Calculated properties

Compound; Symmetry; Theory; Result; measured
γ-Ag2WO4; Fd-3m; rev-vdW-DF2; unit cell dimension a 9.371 angstrom; a = 9.335 Å (powder X-ray diffraction)
TlAsS2; P21/c; r²SCAN+D3; "unit cell dimension a 6.118 angstrom; unit cell dimension b 11.374 angstrom; unit cell dimension c 12.360 angstrom; angle between the a and c axes 104.68 °"; -
ErPdSb; F-43m; r²SCANh; unit cell dimension a 6.505 angstrom; a = 6.472 Å (single crystal, single-crystal X-ray diffraction)
monoclinic chlorate of potash; -; SCAN; "unit cell dimension a 4.613 angstrom; unit cell dimension b 5.548 angstrom; unit cell dimension c 6.833 angstrom; angle between the a and c axes 107.71 °"; a = 4.657, b = 5.591, c = 7.099 Å (single crystal, single-crystal X-ray diffraction, on the paper's own axes)
Ba3Er2P4S16; Pbcn; optB86b-vdW; "unit cell dimension a 19.001 angstrom; unit cell dimension b 10.200 angstrom; unit cell dimension c 12.548 angstrom"; a = 19.078, b = 10.241, c = 12.568 Å (293 K, diffraction, on the paper's own axes)
scandium(III) chloride; R-3; LAK; "unit cell dimension a 6.427 angstrom; unit cell dimension c 17.574 angstrom"; a = 6.384, c = 17.78 Å (BiI3 type)
Rb2CuVS4; Fddd; HSE06+D3; "unit cell dimension a 5.387 angstrom; unit cell dimension b 12.989 angstrom; unit cell dimension c 22.657 angstrom"; a = 5.448, b = 13.31, c = 23.431 Å (X-ray diffraction, on the paper's own axes)
gadolinium iron borate; R32; BLYP; "unit cell dimension a 9.703 angstrom; unit cell dimension c 7.800 angstrom"; a = 9.52, c = 7.544 Å (trigonal huntite type, single crystal, 293 K, hexagonal setting, single-crystal X-ray diffraction)
D022 VAl3; I4/mmm; HSE06; "unit cell dimension a 3.734 angstrom; unit cell dimension c 8.246 angstrom"; a = 3.78, c = 8.33 Å (D0_22)
hexagonal magnesium diboride; -; optB88-vdW; "unit cell dimension a 3.074 angstrom; unit cell dimension c 3.512 angstrom"; a = 3.086, c = 3.521 Å (hexagonal)
CaFeSi2O6; C2/c; PBE0; "unit cell dimension a 9.864 angstrom; unit cell dimension b 9.055 angstrom; unit cell dimension c 5.268 angstrom; angle between the a and c axes 105.10 °"; a = 9.851, b = 9.021, c = 5.252 Å (powder XRD, on the paper's own axes)
Cs2Hg3I8; Cm; MS2; "unit cell dimension a 7.511 angstrom; unit cell dimension b 22.331 angstrom; unit cell dimension c 7.943 angstrom; angle between the a and c axes 109.48 °"; -
K2AgVS4; Fddd; optB86b-vdW; "unit cell dimension a 5.751 angstrom; unit cell dimension b 12.776 angstrom; unit cell dimension c 21.965 angstrom"; a = 5.807, b = 12.939, c = 22.296 Å (diffraction, on the paper's own axes)
1T-titanium(IV) sulfide; -; MS2; "unit cell dimension a 3.418 angstrom; unit cell dimension c 6.114 angstrom"; a = 3.407, c = 5.695 Å (C6 (CdI2 type), 298 K, near-stoichiometric, slightly Ti-rich)
stannite Cu2CdSnSe4; I-42m; r²SCAN0; "unit cell dimension a 5.847 angstrom; unit cell dimension c 11.428 angstrom"; a = 5.832 Å (tetragonal)
Fe2P-type Pt2Ge; -; vdW-DF2; "unit cell dimension a 7.084 angstrom; unit cell dimension c 3.730 angstrom"; a = 6.68, c = 3.53 Å (Fe2P type)